DFT results

[PBE+rVV10L] orthorhombic La2ScTa in Pmm2, No. 25, on the lattice of La2ScV: theoretical E_g = 0.0 eV
[LDA] L21 Co2CrSi: theoretical E_g = 0.0 eV
[HSE06@PBE] wurtzite zinc telluride in P6_3mc, No. 186: theoretical E_g = 2.1 eV [experiment: ZnTe (P63mc): band gap 2.3 eV (nanostructure, micro-photoluminescence of single nanowires at room temperature)]
[HSE06@PBE] hexagonal H4NF in P6_3mc, No. 186, +1% biaxial strain in the (0001) plane, other dimensions held: theoretical E_g = 8.1 eV
[r²SCAN] diamond (carbon): theoretical E_g = 4.3 eV [experiment: band gap 5.47 eV (diamond)]
[GW (G₀W₀@PBE)] zinc blende aluminum arsenide, +1.5% shear strain between [001] and [110]: theoretical E_g = 2.0 eV [experiment: unstrained AlAs (F-43m): band gap 2.16 eV (298 K)]
[rev-vdW-DF2] tetragonal mercurous chloride in I4/mmm, No. 139: theoretical E_g = 2.1 eV [experiment: band gap 3.5 eV]
[PBEsol0] orthorhombic Ba2SnTiO6 in Amm2, No. 38: theoretical E_g = 4.0 eV
[r²SCAN] Ge3Si in P-4m2: theoretical E_g = 0.5 eV
[B3LYP] InAlN2 in P3m1, at 1.5 GPa: theoretical E_g = 2.5 eV [experiment: Al0.5In0.5N (alloy, wurtzite, P63mc): optical gap 2.56 eV (film, sputtered on sapphire, degenerate n-type 10^20-10^21 cm-3, Burstein-Moss shifted)]
[HSEsol] ScBiIn2O6 in P-3m1: theoretical E_g = 2.1 eV
[PBE0@PBE] Ga3Al5As8 in P3m1, +2.4% biaxial strain in the (11-20) plane, other dimensions held: theoretical E_g = 2.0 eV
[HSE06@PBE] monoclinic Cd3ZnSe2Te2 in Cm, No. 8, -2% uniaxial strain along [001]: theoretical E_g = 1.3 eV
[HSE06@PBE] InSn2NbO6 in P4/mmm, on the lattice of InPb2NbO6 (remark: doubtful: the step to a band edge, which was taken from another method's bands, may not hold here): theoretical E_g = 2.5 eV
[GGA-PBE] trigonal PbCdS2 in P3m1, No. 156, at 4 GPa: theoretical E_g = 1.1 eV
[GGA-PBEsol] cubic silver oxide, -1.6% biaxial strain in the (110) plane: theoretical E_g = 0.0 eV [experiment: Ag2O (Pn-3m): band gap 1.46 eV (p-type)]
[rev-vdW-DF2] Zr2Si3C4Ge in R3m: theoretical E_g = 0.0 eV
[LDA] Ti3Ta3Al2C4 in P3m1, -1% biaxial strain in the (10-10) plane: theoretical E_g = 0.0 eV
[HSE06@PBE] trigonal Be3CS in P3m1, No. 156, -1.2% biaxial strain in the (0001) plane: theoretical E_g = 2.2 eV
[PBE0@PBE] monoclinic Sn2S3Se in P2_1/m, No. 11, -0.75% biaxial strain in the (001) plane: theoretical E_g = 2.2 eV
[GGA-PBEsol] tetragonal MgCdS2 in I-42d, No. 122 (remark: doubtful): theoretical E_g = 2.1 eV
[HSEsol] rhombohedral AlGa3SbP3 in R3m, No. 160, on the lattice of AlGa3AsP3: theoretical E_g = 1.0 eV
[GGA-PBEsol] orthorhombic Pd2GeSi in Pmc2_1, No. 26, +1.5% biaxial strain in the (001) plane: theoretical E_g = 0.0 eV
[GGA-PBEsol] trigonal BaCd2P2 in P-3m1, No. 164, +1% biaxial strain in the (11-20) plane, other dimensions held: theoretical E_g = 0.5 eV [experiment: unstrained BaCd2P2 (P-3m1): band gap 1.46 eV (powder, photoluminescence)]
[GGA-PBEsol] W2Mo2GeSi7 in Pm: theoretical E_g = 0.0 eV
[rev-vdW-DF2] GeSc2SeTe3, atomically thin sheet: theoretical E_g = 0.0 eV
[LDA] tetragonal Li2BiSbO6 in P4/m, No. 83: theoretical E_g = 0.3 eV
[HSEsol] TiSTe, sheet: theoretical E_g = 0.0 eV
[r²SCAN] YCrO3 in Pnma, +2% biaxial strain in the (100) plane (remark: not the ground state): theoretical E_g = 2.0 eV
[HSE] trigonal Cd2SSe in P3m1, No. 156: theoretical E_g = 1.8 eV
[HSEsol] Ti2SSe3, atomically thin sheet: theoretical E_g = 0.0 eV
[GGA-PBEsol] beta-InGaO3: theoretical E_g = 1.1 eV [experiment: band gap 3.3 eV (β-Ga2O3 type, approximate)]